{"compound": "BClS", "space_group": "Amm2, orthorhombic", "method": "HSE06", "theoretical bandgap [eV]": 3.32}
{"compound": "AgF4Mn", "space_group": "P2_1/c, monoclinic", "method": "PBE", "theoretical bandgap [eV]": 0.98}
{"compound": "MnO", "space_group": "I-4m2, tetragonal", "experimental value": "MnO (Fm-3m): band gap = 3.6 eV", "method": "r2SCANh", "theoretical bandgap [eV]": 1.41}
{"compound": "Hg3I2Te2", "space_group": "I2_13, cubic", "experimental value": "Hg3I2Te2 (C2/c): band gap = 1.93 eV (direct)", "method": "DD-RSH-CAM with spin-orbit coupling", "theoretical bandgap [eV]": 2.65}
{"compound": "GaAlSb2", "space_group": "P-4m2", "method": "HSEsol", "theoretical bandgap [eV]": 1.06}
{"compound": "CsTcO4", "space_group": "Pnma", "method": "an optimally tuned hybrid with spin-orbit coupling", "theoretical bandgap [eV]": 6.50}
{"compound": "Au2CsSe4Ta", "space_group": "P2, monoclinic", "method": "HSE06", "theoretical bandgap [eV]": 1.82}
{"compound": "Hg2O", "space_group": "P-1, triclinic", "method": "HSE06", "theoretical bandgap [eV]": 0.52}